Calculated properties

Ni (Fm-3m), +0.5% biaxial strain in the (110) plane; r²SCAN; density of states within about 0.2 eV of the Fermi level: 1.417 states/eV per atom; mean Fermi velocity: 3.220 10⁵ m/s; spin polarisation near the Fermi level: -80.56 %; largest spin moment on one atom: 0.760 μB [observed: unstrained Ni (Fm-3m): ordered moment 0.62 μB (for Ni, neutron scattering)]